First-principles data

According to PET-OMat-S (machine-learned potential), Ga₃AlSb₄ in No. 215 has a shear modulus (Hill average) of 30.31 GPa, a Young's modulus (Hill average) of 74.91 GPa, an energy of mixing from GaSb and AlSb in the F-43m structure of 1.262 meV/atom, a Poisson's ratio (Hill average) of 0.236, a Vickers hardness (empirical estimate) of 4.577 GPa and a longitudinal speed of sound in a polycrystal of 4.191 km/s.
According to HSE06@PBE, a neutral Se-site vacancy in Ga₂Tl₂SeTe₃ in No. 42 (32 atoms/cell) has a computed widest gap near the Fermi level of 0.558 eV and a computed gap between filled and empty levels of 0.558 eV.
At the DFT-PBE level, the (0001) surface of WMo3 in R-3m (3.7 Å film) shows a density of states within about 0.2 eV of the Fermi level of 1.461 states/eV per atom.
According to DFT-PBEsol, a rutile VO₂(100) slab (6.8 Å thick) has a work function of 5.69 eV. Measurements on VO2 (P21/c) find a work function of 4.81 eV.
According to optB88-vdW, a BiTlSeTe(11-20) slab in No. 160 (6.6 Å thick) has an electron affinity of 4.30 eV.
According to DFT-PBEsol, TiSi₃O₈ in No. 71 has a formation energy of -2.84 eV per atom.
According to WC, an AgMg₂Li(110) slab in No. 225 (7.1 Å thick) has a density of states within about 0.2 eV of the Fermi level of 0.536 states/eV per atom.
According to DFT (LDA), a B20 CoSi(001) slab in No. 198 (4.4 Å thick) has a work function of 4.85 eV. Experiment gives CoSi (P213) a work function of 4.87 eV (polycrystal).
At the DFT-PBEsol level, PtPd₃Ge₂Si₂ in No. 6 shows a density of states within about 0.4 eV of the Fermi level of 0.260 states/eV per atom and an energy of mixing from Pt2GeSi and Pd2GeSi in the Pmn21 structure of -4.073 meV/atom.
At the DFT-PBEsol level, Ga2GeSiO7 in Cm (remark: doubtful) shows a hole mass (harmonic mean over directions) of 2.128 m_e.
According to SCC-DFTB (tight binding), a 2H-Ag(0001) slab (11.8 Å thick) has a density of states within about 0.2 eV of the Fermi level of 0.360 states/eV per atom.
At the DFT-PBE level, a neutral Sn-site vacancy (site 3 of 3) in SnCuO₂ in No. 6 (24 atoms/cell) shows a density of states within about 0.4 eV of the Fermi level of 0.421 states/eV per atom.
According to r2SCAN+rVV10, an ultrathin sheet of ZrHfS₄ in No. 10 (2-layer slab) has an ionization potential of 6.68 eV.
According to r2SCAN+rVV10, I on the Se site (next to 3 Mo) in MoTaSe₄ in No. 187 (1 out of 16) (remark: doubtful: the average over energy may be far from the value at the Fermi level itself, and can even change the other way) has a density of states within about 0.4 eV of the Fermi level of 0.414 states/eV per atom.
At the DFT-PBEsol level, AlPO₄ in No. 4 shows a formation energy of -2.53 eV per atom. In the lab, AlPO4 (hexagonal, P3121) shows a formation enthalpy of -1734 kJ/mol (298.15 K).
According to DFT-PBEsol, P on the Si site in naquite (FeSi) (P doping level: 12.5%) has a net spin moment of the cell of 1 μB and a largest spin moment on one atom of 0.165 μB.
At the r2SCAN+D3(BJ) level, Ga₁₉In₄GeAs₂₄ in No. 156 (remark: doubtful) shows a largest spin moment on one atom of 0.046 μB.
At the SevenNet-l3i5 (machine-learned potential) level, CoNiB in Ima2 shows a bulk modulus of 258 GPa.
According to PET-OMat-S+D3(BJ) (machine-learned potential), neutral S on the Se site in Ga₂SeS in No. 187 (supercell size: 32 atoms, reference: pure elements) has a formation energy of -0.36 eV.
According to SevenNet-0 (machine-learned potential), orthorhombic ZrCaO₃ has a formation energy of -3.28 eV per atom. Measurements on it find a formation enthalpy of -1765.2 kJ/mol (298 K).
At the HSE06@PBE level, Ga₄In₂P₃As₃ in No. 8 shows a computed band gap of 1.32 eV.
At the DFT-PBE level, a TiZrO₄(100) slab in No. 119 (5.9 Å thick) shows a computed smallest direct gap of 2.766 eV. As measured, bulk TiZrO4 (alloy, Pbcn) has a band gap of 3.65 eV (diffuse reflectance at room temperature).
At the DFT-r2SCAN level, KRb₃Cs₂Br₆ in No. 65 shows a mean electron effective mass of 0.34 electron masses.
At the DFT-PBE level, a Nb₃V₂TaN₆(10-10) slab in No. 189 (13.0 Å thick) shows a density of states within about 0.2 eV of the Fermi level of 0.471 states/eV per atom.